r2SCAN+D3(BJ)-ATM predicts that a neutral Nb vacancy in NbMo6 [R-3] (35-atom cell, Nb-rich) has a formation energy of 3.83 eV.
PET-OMat-S (machine-learned potential) predicts that neutral antisite tantalum on the tungsten sublattice (Ta_W) (next to 3 Se and 3 Te) in Se₅TaTe₃W₃ [Pm, #6] (24-atom cell, μi = μi(pure element)) (remark: doubtful: it includes the strain energy of another functional's geometry) has a formation energy of -0.58 eV.
r2SCAN gives the (001) surface of Cs4RuO4 [I4/m] (8.8 Å film) (remark: not the ground state) a net magnetic moment of 0.22 μB/atom.
r2SCAN gives O substituting for F in BaRhF6 [R-3m] (8.33% O) a lattice constant a of 7.508 Å, a lattice constant c of 7.210 Å, a mean distance from the doped site to its nearest neighbour of 1.737 Å and a change in volume per atom of 0.418 %.
rMS-RPBEl gives a neutral vacant barium site (Va_Ba) in Ba₂Ge₄PdPt₃ [P4̄m2, #115] (30-atom cell, μi = μi(pure element)) (remark: doubtful: it includes the strain energy of another functional's geometry) a formation energy of 3.47 eV.
PBEsol gives a neutral P vacancy (site 2 of 4) in Ga6P4AsSb [Pm] (24-atom cell, from the pure elements) a formation energy of 2.74 eV.
PET-MAD-S 1.6 (machine-learned potential) gives a neutral vacant selenium site (Va_Se) (next to 1 Cd and 3 Mg) in Cd₅Mg₂Se₂Te₅ [Cm, #8] (42-atom cell, μi = μi(pure element)) a formation energy of 3.99 eV.
r2SCAN+D3(BJ) gives At2Br [C2] (remark: doubtful) a hole mass (harmonic mean over directions) of 1.415 m_e.
r2SCAN+D3(BJ) gives a two-dimensional (2D) nanosheet of PtSSe [P3̄m1, #164] (1 ML) (remark: doubtful) an ionization energy of 6.64 eV.
PBEsol predicts that the (001) surface of ε-FeSi [P213] (4.4 Å film) has a net magnetic moment of 0.74 μB/atom.
r2SCAN+rVV10 gives a neutral vacant indium site (Va_In) (site 2 of 2) in AlIn₂O₆V [R3, #146] (40-atom cell, μi = μi(pure element)) (remark: doubtful: it includes the strain energy of another functional's geometry) a formation energy of 2.22 eV.
r2SCAN predicts that Re substituting for Al (site 1 of 2) in CaAl2O4 [P21/m] (1 in 8) (remark: doubtful) has a substitution energy of 7.16 eV.
HSE06 gives bromine at the chlorine position (Br_Cl) (site 2 of 2) in Cl₃InK [R3, #146] (dopant: Br, 16.7%) a theoretical widest gap near the Fermi level of 3.057 eV and a theoretical gap between filled and empty levels of 3.057 eV.
r2SCAN predicts that the neutral silver self-interstitial (Agᵢ) in Ag₂Ba₂Mg [P4/mbm, #127] (30-site supercell) has a density of states within about 0.4 eV of the Fermi level of 0.658 states/eV per atom.
MACE-MPA-0 (machine-learned potential) gives copper at the silicon position (Cu_Si) in Mn₂Ni₃Si [P6₃/mmc, #194] (1/6 substitution) a substitution energy of 1.91 eV.
In experiments on MgTe (F-43m), the band gap is 3.6 eV. r2SCAN+D4 predicts that MgTe [R3̄m, #166] has a theoretical smallest direct gap of 2.847 eV.